Calculated properties

r²SCAN gives B7 La2 Si1 [Pmc2_1, no. 26] a formation energy of -0.63 eV per atom.
r²SCAN gives Al1 Li3 O3 [P-31m, no. 162] a formation energy of -2.37 eV per atom.
PBE predicts that CsCl-type HfPd has a formation energy of -0.60 eV per atom. As measured, HfPd (Cmcm) has a formation enthalpy of -134.8 kJ/mol, or -0.6986 eV/atom (high-temperature mixing calorimetry at 1400 K).
r²SCAN+rVV10 gives Fe2 Gd1 Si2 [I4/mmm, no. 139] a formation energy of -0.56 eV per atom.